crystal	symmetry	experiment	method	atomic volume [Å³ per atom]
germanium (Ge)	-	volume 22.64 Å³/atom (298 K, diffraction)	DFT-LDA	22.2
ZrTi3S6O2	Amm2	-	DFT (PBEsol)	17.2
SnSi2Ge	R3m	-	PET-OMat-S (machine-learned potential)	24.9
Sb4Se3S3	Pmn21	-	SevenNet-l3i5+D3(BJ) (machine-learned potential)	25.1
IrCoSi2	P21	-	DFT (PBEsol)	12.0
WMoTe4	P-6m2	-	rVV10	26.6
LiSc	P4/mmm	-	DFT (PBEsol)	21.3
KNaSb2O6	R3	-	DFT (r2SCAN)	14.4
HfTiWVO8	Pm	-	MACE-MPA-0 (machine-learned potential)	19.2
Ti4FeCo5Ga2	Amm2	-	SevenNet-0 (machine-learned potential)	13.0
RbKLa2Mg4O8	I4/mmm	-	DFT (PBEsol)	14.9
Mg3Cd5Zn2S6Se4	P1	-	DFT (PBEsol)	24.1